First-principles data

SrNiPtGe (P2/c), 2 + 2 superlattice; PET-OMat-S (machine-learned potential); volume 21.2 Å³ per atom
PtInSi (P4/nmm); DFT (PBEsol); formation energy -0.51 eV per atom
bct Sn (I4/mmm); PET-OMat-S (machine-learned potential) (remark: doubtful: it relaxed to a cell whose proportions differ from the given one's by over 8%); elastic constant C44 4.00 GPa; Poisson's ratio (Hill average) 0.429 [lab value: Sn (I41/amd): Poisson's ratio 0.342]
Zr3GaN (Cmcm); SevenNet-0 (machine-learned potential); formation energy -1.04 eV per atom
Ba2PtCuBi2 (P-6m2); DFT-LDA; density of states within about 0.4 eV of the Fermi level 0.499 states/eV per atom
Au3PdIn (P3m1); HSE12s; calculated band gap 0.00 eV
TiNi2SiGe (I4mm), 1 + 1 superlattice; MACE-MPA-0 (machine-learned potential); bulk modulus 171 GPa
Nb4Co6SiGe (P-6m2), superlattice period 2 + 2; DFT (PBEsol); formation energy -0.46 eV per atom
BaSrAu2Si2 (P-6m2), 1 + 1 superlattice; DFT (PBEsol); formation energy -0.64 eV per atom
purple gold (AuAl2); vdW-DF3-opt2; calculated band gap 0.00 eV [lab value: band gap 0 eV (a metal, no gap)]
KTiO3 (C2/m); DFT (PBEsol); volume 12.2 Å³ per atom
Rb2Al2BiAsH2 (Pc), 2 + 2 superlattice; r2SCAN meta-GGA (remark: doubtful); hole mass (harmonic mean over directions) 0.267 m_e
LaScAl4 (F-43m), superlattice period 1 + 1; rSCAN (remark: doubtful: it includes the strain energy of another functional's geometry); formation energy -0.49 eV per atom
NiPtAl4 (Pmmn), superlattice period 2 + 2; r2SCAN meta-GGA; bulk modulus 132 GPa
LaYMnRh2 (Pmmn), superlattice period 2 + 2; r2SCAN meta-GGA; mean distance from La to its 15 nearest neighbours 3.355 Å
Mn2CoNiSi2 (P21/c), 2 + 2 superlattice; DFT (PBEsol); density 6.876 g/cm³; mean distance to the nearest neighbour 2.298 Å; lattice constant a 7.081 Å; lattice constant b 6.804 Å; lattice constant c 5.688 Å; β of the conventional cell 90.05 °
AgAuIn4 (P-6m2), superlattice period 1 + 1; HSE06 hybrid DFT; formation energy -0.07 eV per atom
Fe3Co2Ir2Cu (P4/mmm), superlattice period 2 + 2; MACE-MPA-0 (machine-learned potential); elastic constant C44 135.7 GPa; Poisson's ratio (Hill average) 0.383; longitudinal speed of sound in a polycrystal 4.723 km/s; transverse speed of sound in a polycrystal 2.060 km/s; elastic Debye temperature 297.3 K
MoCo3Ni4 (I4/mmm); r2SCAN meta-GGA; density of states within about 0.4 eV of the Fermi level 0.853 states/eV per atom; spin polarisation near the Fermi level -39.13 %; largest spin moment on one atom 2.032 μB
Mn2Co2SiGe (P-6m2), superlattice period 1 + 1; PBEsol+SOC; net magnetic moment 0.87 μB per atom
Ag2AlGaS4 (P2221), 2 + 2 superlattice; SCAN; hole mass (harmonic mean over directions) 0.739 m_e
Sb2S2Te, two-dimensional (2D) nanosheet, bilayer, parallel stacking, S over Te; HSE06+D3; electron affinity 4.74 eV
TaS2 (R-3m); r2SCAN+D3(BJ); volume 19.7 Å³ per atom [lab value: TaS2 (Fmm2): volume 35.06 Å³/atom (diffraction)]
Ta2NiRh (P2/m), superlattice period 4 + 4; r2SCAN meta-GGA; volume 14.9 Å³ per atom
Cu2AlInBr8 (C2), superlattice period 2 + 2; HSE06 hybrid DFT; volume 33.6 Å³ per atom
rock salt ZnTe; r2SCAN meta-GGA; density 6.812 g/cm³; mean distance to the nearest neighbour 2.865 Å; lattice constant a 5.730 Å; mean distance from Zn to its 6 nearest neighbours 2.865 Å [lab value: ZnTe (zincblende, F-43m): density 5.636 g/cm³]
Cd3MgSe2S2 (R3m), superlattice period 4 + 4; PET-MAD-S 1.6 (machine-learned potential); volume 26.4 Å³ per atom
AgAuAl2 (Pm), superlattice period 3 + 3; MACE-MPA-0 (machine-learned potential); formation energy -0.22 eV per atom
NbP2 (C2/m); rVV10 (remark: doubtful: it includes the strain energy of another functional's geometry); formation energy -0.64 eV per atom
Ca2Co2SnSi (P21/m), 2 + 2 superlattice; MACE-MPA-0 (machine-learned potential); bulk modulus 55 GPa
CsRbH2Te2 (Pm), 1 + 1 superlattice; HSE06 hybrid DFT; density 3.397 g/cm³; mean distance to the nearest neighbour 2.242 Å; lattice constant a 5.132 Å; lattice constant b 5.916 Å; lattice constant c 7.827 Å; β of the conventional cell 102.0 °
Al2Ga2Se3STe2 (Pm), superlattice period 2 + 2; SevenNet-l3i5 (machine-learned potential); formation energy -0.65 eV per atom